1. WMo3Se2Te6 in P3m1, -0.75% uniaxial strain along [0001]: rVV10 strain energy per atom 0.229 meV per atom, uniaxial stress (+ tensile, − compressive) -0.389 GPa
2. GeSi3O8 in Pmmm, at 10 GPa: DFT-PBEsol longest Ge bond length in the first coordination shell 1.860 Å, change in cell volume -3.317 %
3. Mo2NbW in P2/m, at the lattice parameters of TaNbMo2: DFT-PBEsol mean nearest-neighbor separation 2.739 Å, average distance from the W site to its 8 nearest neighbors 2.764 Å
4. MgAl2S4 in Fd-3m: DFT-PBEsol ρ_calc 2.622 g cm⁻³, mean nearest-neighbor separation 2.413 Å, lattice parameter along the a axis 10.15 Å, average distance from the Mg site to its 4 nearest neighbors 2.408 Å
5. CoNbTe2, two-dimensional crystal: DFT (r2SCAN) electron work function 4.6 eV
6. gamma-HFeO2 in Cmcm, 10 GPa: DFT (LDA) (remark: not the ground state) magnetic moment 1.1 Bohr magnetons per atom
7. β-strontium disilicide in I41/amd, +2.4% [001] uniaxial strain: CHGNet 0.3.0 (machine-learned potential) atomic volume 23 Å³/atom [observed: unstrained SrSi2 (I41/amd): volume 22.63 Å³/atom (diffraction)]
8. gold (Au) in Fm-3m: DFT (r2SCAN) bulk modulus B_0 155 GPa [observed: bulk modulus 171.7 GPa (298 K, adiabatic, from single-crystal constants)]